First-principles data

## BaSi6N8 (Imm2)
DFT-PBEsol results
remark: without LO-TO splitting
maximum zone-center phonon frequency (no LO-TO splitting): 1108 cm-1

## WSSe, nanosheet
GFN1-xTB (tight binding) results
remark: without LO-TO splitting
maximum zone-center phonon frequency (no LO-TO splitting): 411 cm-1

## TiHfPb$_2$O$_6$ (Fm$\bar{3}$m)
PBE+U results
remark: without LO-TO splitting
maximum zone-center phonon frequency (no LO-TO splitting): 796 cm-1

## HfSeS (P$\bar{3}$m1), (0001) in-plane biaxial strain of +3%, no out-of-plane cell relaxation
r²SCAN+rVV10 results
remark: without LO-TO splitting
maximum zone-center phonon frequency (no LO-TO splitting): 305 cm-1

## SnSeTe, nanosheet, at the lattice parameters of MoSeTe
DFT (LDA) results
remark: without LO-TO splitting
maximum zone-center phonon frequency (no LO-TO splitting): 168 cm-1

## Li2SO3 (Cc)
DFT (LDA) results
remark: without LO-TO splitting
maximum zone-center phonon frequency (no LO-TO splitting): 984 cm-1

## delafossite CuInO2 (R-3m)
DFT-PBE results
remark: without LO-TO splitting
maximum zone-center phonon frequency (no LO-TO splitting): 626 cm-1
experimental value: highest zone-centre phonon = 678 cm⁻¹ (3-layer polytype, powder, Raman)

## hexagonal close-packed aluminum, -0.5% isotropic strain within the (0001) plane
PET-OMat-S (machine-learned potential) results
remark: without LO-TO splitting
maximum zone-center phonon frequency (no LO-TO splitting): 283 cm-1

## Ga$_3$AsSb$_2$ (I$\bar{4}$m2), uniaxial [001] strain of +2.4%, laterally clamped
DFT-PBEsol results
remark: without LO-TO splitting
maximum zone-center phonon frequency (no LO-TO splitting): 232 cm-1

## Cu4InAu3Sn4 (P4mm)
PET-OMAD-S (machine-learned potential) results
remark: without LO-TO splitting
maximum zone-center phonon frequency (no LO-TO splitting): 185 cm-1

## Al$_2$GaInSb$_4$ (Amm2)
PET-MAD-S 1.6 (machine-learned potential) results
remark: without LO-TO splitting
maximum zone-center phonon frequency (no LO-TO splitting): 314 cm-1

## SnLi$_2$Cu (Fm$\bar{3}$m)
PET-OMat-S (machine-learned potential) results
remark: without LO-TO splitting
maximum zone-center phonon frequency (no LO-TO splitting): 369 cm-1

## half-Heusler SnAuMg, at 6 GPa
DFT-PBE results
remark: without LO-TO splitting
maximum zone-center phonon frequency (no LO-TO splitting): 227 cm-1

## rock-salt niobium carbide (Fm$\bar{3}$m), +0.75% isotropic strain within the (001) plane
DFT-PBE results
remark: without LO-TO splitting
maximum zone-center phonon frequency (no LO-TO splitting): 531 cm-1
experimental value: unstrained NbC (Fm-3m): zone-centre TO phonon = 17 THz (zone-centre optical mode, TO and LO not distinguished)

## Al4Te2SeS (Pm)
PBE+D3(BJ) results
remark: without LO-TO splitting
maximum zone-center phonon frequency (no LO-TO splitting): 454 cm-1

## RuZr$_6$HfN$_8$ (P2/m)
PET-OMat-S (machine-learned potential) results
remark: without LO-TO splitting
maximum zone-center phonon frequency (no LO-TO splitting): 554 cm-1